Computed values

AM05 predicts that PtSi [I4/mcm] (remark: doubtful: it includes the strain energy of another functional's geometry) has a formation energy of -0.52 eV/atom. As measured, PtSi (Pnma) has a formation enthalpy of -120 kJ/mol (298.15 K).

AM05 gives a neutral As-on-In antisite (site 2 of 2) in In2Al2PAs3 [P3m1] (32-atom cell, from the pure elements) (remark: doubtful: it includes the strain energy of another functional's geometry) a formation energy of 1.37 eV.

r²SCAN predicts that a neutral vacancy on the Al sublattice (V_{Al}) (site 3 of 3) in La₂Pt₃Al₄Sn [P4̄m2] (30-atom cell) has a mean outward shift of the defect site's first shell of neighbours of -0.103 Å and a largest shift of a host atom of 0.579 Å.

GGA-PBEsol predicts that KAuSe(100) [Cmcm] (9.7 Å film) has an ionization energy of 4.38 eV.

optB88-vdW predicts that Bi at the Zr position (Bi_{Zr}) in ordered Zr₀.₅Ti₀.₅Te₂ [P2/m] (1 in 4) (remark: doubtful: it includes the strain energy of another functional's geometry) has a substitution energy of 2.77 eV.

r²SCAN predicts that Li at the Ni position (Li_{Ni}) (site 4 of 4) in Fe₄Pt₃Ni₇ [P4/mmm] (7.14% Li) has a density of states within about 0.4 eV of the Fermi level of 0.863 states/eV per atom, a spin polarisation near the Fermi level of -59.82 %, a net spin moment of the cell of 34.97 μB and a largest spin moment on one atom of 2.997 μB.

r²SCAN predicts that CsVSSe₂(010) [P1̄] (6.6 Å film) has an electron affinity of 4.12 eV.

LDA gives a neutral N interstitial (Nᵢ) in Pt₅CuP [P4/mmm] (28-atom cell, from the pure elements) (remark: doubtful: it includes the strain energy of another functional's geometry) a formation energy of 0.70 eV.